Within PBE, yttrium nickel borocarbide (YNi2B2C) [I4/mmm] is found to have a unit-cell edge length a of 3.545 Å and a c-axis lattice parameter of 10.40 Å. As measured, it has a = 3.526 Å (diffraction). The (11-20) facet of AlGaMgO4 [R3m] (7.9 Å thin film) was studied in HSEsol, where its calculated smallest valence-to-conduction band gap at the same k-point equals 3.918 eV.